Task: estimate the MACE-MPA-0 (machine-learned potential) result for the magnesium zinc oxide Mg3ZnO4 (C2/m, no. 12).
Answer: average volume per atom 10 Å³/atom

Q: What does DFT (PBEsol) give for the sodium barium palladium hydride NaBaPdH3 (P63/mmc, no. 194)?
A: The average volume per atom is 16 Å³/atom.

Q: What does PET-OMat-S (machine-learned potential) give for PtNiSi2 (P4mm)?
A: The average volume per atom is 13 Å³/atom.

Q: What does DFT (PBEsol) give for the ruthenium iridium nickel silicide RuIr2NiSi8 (Pmmm, no. 47)?
A: The average volume per atom is 15 Å³/atom.

Task: estimate the MACE-MPA-0 (machine-learned potential) result for the sodium gold copper oxide Na6AuCuO4 (Cmmm, no. 65).
Answer: average volume per atom 18 Å³/atom

Q: What does DFT (PBEsol) give for the Fe-Pt-Ni compound Fe2PtNi (Pmmm, no. 47)?
A: The average volume per atom is 12 Å³/atom.

Q: What does DFT (PBEsol) give for hcp Sc?
A: The average volume per atom is 24 Å³/atom.
Measurements on Sc (P63/mmc) find a volume of 24.81 Å³/atom (diffraction).

Q: What does r2SCAN meta-GGA give for SiGe (Iba2, no. 45)?
A: The average volume per atom is 20 Å³/atom.

Q: What does EAM (force field) give for the Ni-Ag-Cu compound NiAgCu2 (P4mm, no. 99) (remark: doubtful: it relaxed to a cell whose proportions differ from the given one's by over 8%)?
A: The average volume per atom is 13 Å³/atom.

Q: What does LAK give for Al4AsP3 (P-43m, no. 215)?
A: The average volume per atom is 21 Å³/atom.

Task: estimate the DFT (PBEsol) result for Al4GaPSb4 (R3m, no. 160).
Answer: average volume per atom 27 Å³/atom

Task: estimate the DFT-LDA result for ZrGeSi2N4O2 (P1, no. 1).
Answer: average volume per atom 13 Å³/atom

Task: estimate the DFT (PBE) result for Ba2TiSnO6 (P4/mmm).
Answer: average volume per atom 14 Å³/atom

Task: estimate the PET-OMAD-S (machine-learned potential) result for SnGeSeS (Amm2).
Answer: average volume per atom 23 Å³/atom

Task: estimate the PET-OMat-S (machine-learned potential) result for the palladium selenide PdSe2 (Pa-3, no. 205).
Answer: average volume per atom 21 Å³/atom
In the lab, PdSe2 (Pbca) shows a volume of 21.20 Å³/atom (diffraction).

Task: estimate the DFT (PBEsol) result for rock-salt AgBr (Fm-3m).
Answer: average volume per atom 23 Å³/atom
When it is measured, the volume is 24.07 Å³/atom (diffraction).

Q: What does DFT (PBE) give for L10 PdAg (P4/mmm, no. 123)?
A: The average volume per atom is 16 Å³/atom.

Task: estimate the PET-OMat-S (machine-learned potential) result for the iron nickel silicide FeNiSi2 (P21, no. 4).
Answer: average volume per atom 11 Å³/atom

Q: What does PET-OMAD-S (machine-learned potential) give for the yttrium indium nitride Y3InN4 (Pmmm, no. 47)?
A: The average volume per atom is 14 Å³/atom.

Task: estimate the MACE-MPA-0+D3(BJ) (machine-learned potential) result for the zinc oxide ZnO.
Answer: average volume per atom 12 Å³/atom
In experiments on it, the volume is 11.90 Å³/atom (293 K, diffraction).

Task: estimate the SevenNet-l3i5 (machine-learned potential) result for InGaAl2O6 (Cm).
Answer: average volume per atom 11 Å³/atom

Task: estimate the MACE-MPA-0 (machine-learned potential) result for CoAuCuIn (F-43m).
Answer: average volume per atom 15 Å³/atom

Q: What does MACE-MPA-0 (machine-learned potential) give for Sr2HfSnO6 (Pmna)?
A: The average volume per atom is 14 Å³/atom.

Q: What does DFT (PBEsol) give for TaNbO5 (Cm)?
A: The average volume per atom is 14 Å³/atom.